| Compound | Space group | Case | Theory | Remark | Result | experimental value |
|---|---|---|---|---|---|---|
| AlBN2 | Cm | - | PBEsol | - | a 5.648 angstrom; lattice constant b 2.714 angstrom; cell length c 4.829 angstrom; density 3.039 g/cm³; mean nearest-neighbour distance 1.587 angstrom; avg. distance from Al to its 4 NNs 1.862 angstrom | - |
| Bi2InSbS6 | Cm | sheet, 2 monolayers | vdW-DF-cx | doubtful | electron affinity 5.34 eV | - |
| Mg2ZnO3 | P-3m1 | Na_Mg, sublattice concentration 1/8 | r²SCAN+D4 | - | total magnetic moment per cell 1 Bohr magnetons; highest spin moment of any atom 0.168 Bohr magnetons | - |
| Ag4SeTe | Pc | neutral Se-on-Te antisite, 24-atom cell | HSE06@PBE | - | computed gap between the highest occupied and lowest unoccupied levels 0.123 eV | - |
| BaFe2PAs | I4mm | (100) surface plane, film thickness 7.7 Å | LDA | doubtful: it includes the strain energy of another functional's geometry | surface energy σ 1.69 J/m^2 | - |
| Hf2TiS6 | C2/m | - | PBE+D3(BJ) | - | average interlayer distance d 5.692 angstrom | - |
| Si3GeCSn | Cm | - | rev-vdW-DF2 | - | volume per atom 19.5 Å³ per atom | - |
| NiCu | Pm-3m | (110) surface plane, film thickness 8.0 Å | PBE | - | net spin moment 0.16 μ_B/atom | - |
| NiTe | - | (10-10) film, about 10 Å thick, with Se for the outermost Te | PBE | - | DOS near E_F (about ±0.2 eV) 0.689 states/eV per atom | - |
| ScGaO3 | Pnma | (001) surface plane, film thickness 7.5 Å | LDA | - | computed direct gap E_g,dir 2.769 eV | - |
| Mg4GaBi | R-3m | - | PBEsol | - | DOS near E_F (about ±0.4 eV) 0.185 states/eV per atom | - |
| low quartz (silica) | - | - | PBE0@PBE | - | computed direct gap E_g,dir 8.745 eV | SiO2 (P42/mnm): optical gap 8.75 eV (single crystal, 290 K, optical absorption threshold) |
| MnNiS2 | R-3m | (10-10) surface plane, film thickness 5.8 Å | LDA | doubtful | surface energy σ 0.17 J/m^2 | - |
| Hf3Se5S | P31m | - | PBE+D3(BJ) | - | arithmetic mean of the Voigt and Reuss shear moduli 26.75 GPa; Hill-averaged Young's modulus 64.40 GPa; highest phonon frequency at q = 0 for the cell used in the calculation 289.6 cm⁻¹; mixing energy relative to HfSe2 and HfS2 in the P-3m1 structure 1.193 meV/atom; Poisson's ratio (Hill) 0.204 | - |
| Ga2TaNbO8 | I-42d | - | PBE | doubtful: it includes the strain energy of another functional's geometry | formation energy per atom -2.31 eV atom⁻¹ | - |
| corundum-type In2O3 | R-3c | - | PBEsol | - | a 5.517 angstrom; cell length c 14.54 angstrom; density 7.220 g/cm³; mean nearest-neighbour distance 2.132 angstrom; minimum distance between any two atoms 2.132 angstrom | a = 5.487, c = 14.51 Å (α, corundum), density 7.311 g/cm³ (hexagonal) |
| YBi2SbS6 | Cm | - | HSE06@PBE | - | computed direct gap E_g,dir 1.672 eV | - |
| Ga2AlAs3 | P63mc | Zn_Ga (site 2 of 2), sublattice concentration 1/12 | PBEsol | - | substitution energy 0.73 eV | - |
| InGaSeTe | R3m | - | PET-MAD-S 1.6+D3(BJ) (machine-learned potential) | - | arithmetic mean of the Voigt and Reuss shear moduli 15.81 GPa; Hill-averaged Young's modulus 39.74 GPa; C11 66.97 GPa; C12 19.11 GPa; C13 12.94 GPa; C33 35.25 GPa | - |
| Mg3Cd | P63/mmc | (0001) surface plane, film thickness 10.2 Å | PW91 | - | DOS near E_F (about ±0.2 eV) 0.466 states/eV per atom | - |
| Mg2Sc | P63/mmc | (10-10) surface plane, film thickness 8.3 Å | r2SCAN | - | surface energy σ 0.92 J/m^2 | - |
| Mn2HgS3 | Imm2 | (100) surface plane, film thickness 4.1 Å | PBE | - | surface energy σ 0.31 J/m^2 | - |
| HfSnS4 | C2/m | sheet, 3 monolayers | PBE+D3(BJ) | - | electron affinity 6.23 eV | - |
| In2AlGaO6 | R3 | - | MACE-MPA-0 (machine-learned potential) | - | arithmetic mean of the Voigt and Reuss shear moduli 79.49 GPa; Hill-averaged Young's modulus 207.8 GPa; highest phonon frequency at q = 0 for the cell used in the calculation 628.9 cm⁻¹; mixing energy relative to InGaO3 and InAlO3 in the R32 structure -1.654 meV/atom; Poisson's ratio (Hill) 0.307; longitudinal wave speed c_L in a polycrystal 6.752 km/s | - |
| rock-salt TlBr | Fm-3m | neutral Tl vacancy, 32-atom cell, Br-rich | LDA | doubtful: it includes the strain energy of another functional's geometry | defect formation enthalpy ΔH_f 0.09 eV | - |
| BaSrHf2O6 | I-42m | - | mBJ | doubtful | hole effective mass (harmonic mean over directions) 2.507 m_0 | - |
| Sn3V2O8 | C2 | sheet, 1 ML | rev-vdW-DF2 | - | electron effective mass m* 1.40 m_0 | - |
| CoAuGeSi | Pmn21 | - | PBEsol | - | DOS near E_F (about ±0.2 eV) 0.380 states/eV per atom | - |
| CoPtSi2 | - | (010) film, thickness: approx. 12 Å, indexing: ordered cell | r2SCAN | - | work function 4.70 eV | - |
| cristobalite-like germanium diselenide | I-42d | (110) surface plane, film thickness 8.1 Å | HSE06@PBE | - | computed direct gap E_g,dir 2.400 eV | bulk GeSe2 (P21/c): band gap 2.74 eV (at an unstated temperature) |
| Bi4PO4Cl | C2/m | - | vdW-DF-C09 | doubtful: it includes the strain energy of another functional's geometry | formation energy per atom -1.05 eV atom⁻¹ | - |
| Cu2InGaTe4 | I-4 | - | r2SCAN | - | a 6.130 angstrom; cell length c 12.27 angstrom | - |